NbSSe, sheet, both in-plane lattice constants changed by -0.75% by PET-OMAD-S (machine-learned potential) (remark: without LO-TO splitting) -> ω$_{max}$(Γ) 363 cm⁻¹
vanadium tin sulfide (VSn$_2$S$_6$) (P$\bar{3}$m1), -1.5% axial strain in the [0001] direction by DFT-LDA -> N(E) within ~0.2 eV of E$_F$ 0.337 states/eV per atom, degree of spin polarisation around E$_F$ 81.75 %, maximum atom-resolved spin moment 1.089 μB
intermetallic Li$_4$NiHg$_2$Sn (R3m) by PET-OMat-S (machine-learned potential) -> stiffness matrix element C44 16.92 GPa, Poisson's ratio (Hill) 0.321, polycrystalline longitudinal sound velocity 3.143 km s⁻¹, transverse elastic wave velocity in the polycrystal 1.615 km s⁻¹, elastic-constant Debye temperature T$_D$ 210.2 K
ScTaV4 (F-43m) by DFT (PBE) -> E$_{form}$ 0.11 eV per atom
CdZnSn2O6 (R3), on the lattice of CdZnGe2O6 by DFT (PBEsol) -> computed smallest valence-to-conduction band gap at the same k-point 1.912 eV
indium gallium aluminum arsenide (In$_2$Ga$_3$AlAs$_6$) (P1), under biaxial strain of +2.4% in the (001) plane by DFT (PBE) (remark: doubtful: the gap is so narrow that the bands may be crossed or inverted) -> computed energy band gap 0.12 eV
Co2NiCu2 (Imm2), +0.5% biaxial strain in the (010) plane by DFT (PBEsol) -> net magnetization 0.76 μ_B/atom
Sn$_2$SSe$_3$ (P3m1), constrained to the Pt$_2$SSe$_3$ lattice by PBE+D3(BJ) -> mean nearest-neighbour distance 2.606 Å, mean distance d$_{avg}$ of the 6 nearest atoms from the Sn site 2.613 Å
NiHgSi4 (P4/mmm), at 6 GPa by DFT (PBEsol) -> mean atomic volume 15.8 Å³ per atom
LiSbBr$_4$ (R$\bar{3}$m) by vdW-DF-C09 (remark: without LO-TO splitting) -> ω$_{max}$(Γ) 258 cm⁻¹
zirconium niobium nitride (ZrNbN$_2$) (P4/mmm) by LAK -> N(E) within ~0.2 eV of E$_F$ 0.433 states/eV per atom, mean magnitude of the group velocity on the Fermi surface 8.319 10⁵ m/s
mercury bismuth chloride (Hg$_2$BiCl) (R3m) by RPBE -> N(E) within ~0.2 eV of E$_F$ 0.200 states/eV per atom
Ba2SeS (P4/mmm), +3.6% biaxial strain in the (001) plane by DFT (PBE) -> mean atomic volume 37.5 Å³ per atom
MnFe2 (P-3m1), +0.75% biaxial strain in the (10-10) plane by SevenNet-0 (machine-learned potential) -> strain-induced change in total energy 0.497 meV per atom, mean in-plane stress (negative in compression) 0.975 GPa
tetragonal thallium indium telluride (I4/mcm) by DFT-LDA -> mean atomic volume 30.3 Å³ per atom [expt.: volume 32.38 Å³/atom (diffraction)]
Pb2YInTe5 (P21) by DFT (PBE) -> density ρ 6.407 g/cm³, mean nearest-neighbour distance 2.963 Å, a-axis length 4.427 Å, lattice parameter b 14.30 Å, c-axis length 10.52 Å, interaxial angle β in the conventional cell 102.1 °